DFT results

1. Mn2FeIn in F-43m: rev-vdW-DF2+SOC (remark: not the ground state) net magnetic moment 1.75 μB/atom
2. ordered Cs₂CaMg₀.₅Zn₀.₅As₂ in I4̄2m: HISS shear modulus (Hill average) 13.29 GPa, Young's modulus (Hill average) 33.11 GPa, highest zone-centre vibration of the computed cell 270.6 cm⁻¹, energy of mixing from Cs2CaMgAs2 and Cs2CaZnAs2 in the P-4m2 structure 2.779 meV/atom, Poisson's ratio (Hill average) 0.246, longitudinal speed of sound in a polycrystal 3.070 km/s
3. NaZnSH in R-3m: GGA-PBEsol computed smallest direct gap 2.652 eV
4. Ga₃AlPN₃ in Pm, -0.8% [100] uniaxial strain: r²SCAN (remark: without LO-TO splitting) highest zone-center phonon frequency 650 cm-1
5. NaLi₂Zr₃Rh₃Sn₃ in Imm2, under 9 GPa pressure: r²SCAN lowest optical phonon at the zone centre (negative if imaginary) 107.5 cm⁻¹
6. Nb₈Ag in I4/mmm, +0.5% biaxial strain parallel to (001): GGA-PBEsol lowest optical phonon at the zone centre (negative if imaginary) 102.9 cm⁻¹
7. antiperovskite Sc3InN in Pm-3m, -3% uniaxial strain along [111]: mBEEF volume 17.6 Å³/atom; vs experimental value: unstrained Sc3InN (Pm-3m): volume = 17.60 Å³/atom (diffraction)
8. LaPd₃Au₂ in P6/mmm, lattice parameters set to SrPd₃Au₂ values: r²SCAN mean distance to the nearest neighbour 2.819 Å, mean distance from the La site to its 18 nearest neighbours 3.430 Å
9. ScGa₂AlO₆ in C2/m: HSE volume 10.2 Å³/atom
10. AgCuCdSiTe₄ in I4̄: r²SCAN+SOC computed smallest direct gap 0.444 eV
11. Ga4P3As in P3m1: PET-OMAD-S (machine-learned potential) volume 20.7 Å³/atom
12. Ga₃AlNSb₂As in Pm: HSE volume 21.8 Å³/atom